crystal & symmetry & case & method & cell volume per atom [Å3/atom] & measured \\
\hline
half-Heusler ErNiBi & - & - & DFT (PBEsol) & 22 & - \\
wurtzite GaAs & P6$_3$mc & biaxially strained by +2.4% in the (0001) plane & PBE+D3(BJ) & 24 & unstrained GaAs (F-43m): volume 22.59 Å³/atom (diffraction) \\
HfZrO$_4$ & P-4m2 & under an applied pressure of 3 GPa & revTPSS & 11 & - \\
orthorhombic WTe$_2$ & - & - & PBE+D3(BJ) & 25 & - \\